DFT results

We ran PBEsol on tetragonal ordered Sn<sub>0.125</sub>Si<sub>0.875</sub> (space group P-4m2) (biaxially strained by +1% in the (001) plane, cell otherwise fixed) and found that its computed lowest direct bandgap is 0.264 eV. We ran HSE06 on VPdSi (space group P63/mmc) and found that its DOS near E<sub>F</sub> (about ±0.2 eV) is 0.238 states/eV per atom, its spin polarization near the Fermi level is -2.26 % and its largest single-site spin moment (m<sub>max</sub>) is 2.390 μB. When rhombohedral ordered ZnSi<sub>0.5</sub>Ge<sub>0.5</sub>Se<sub>3</sub> (space group R3) (+1.5% [0001] uniaxial strain) is calculated with DD-r2SCANH, the computed lowest direct bandgap is 1.211 eV. We ran r2SCAN on rock-salt zinc telluride and found that its volume per atom is 23 Å3/atom. When ZnTe (F-43m) is measured, the volume is 28.22 Å³/atom (diffraction). We ran HSE06 on orthorhombic Hf<sub>3</sub>Ti<sub>3</sub>Mo<sub>2</sub>WCu<sub>3</sub> (space group Imm2) and found that its DOS near E<sub>F</sub> (about ±0.4 eV) is 0.583 states/eV per atom and its enthalpy of mixing ΔH<sub>mix</sub> from the F-43m end members HfTiMoCu and HfTiWCu is -1.493 meV per atom. We ran r2SCAN on Rb3TeF (space group Pm-3m) (+3% biaxial strain in the (001) plane) (remark: without LO-TO splitting) and found that its ω<sub>max</sub>(Γ) is 207 cm^-1. We ran SCAN+rVV10 on InGaAlN3 (space group P3m1) (-2% biaxial strain in the (11-20) plane) and found that its computed lowest direct bandgap is 1.192 eV. We ran HSE12s on orthorhombic ordered CsMg<sub>0.5</sub>Zn<sub>0.5</sub>As<sub>0.75</sub>P<sub>0.25</sub> (space group Fmm2) and found that its computed lowest direct bandgap is 1.308 eV.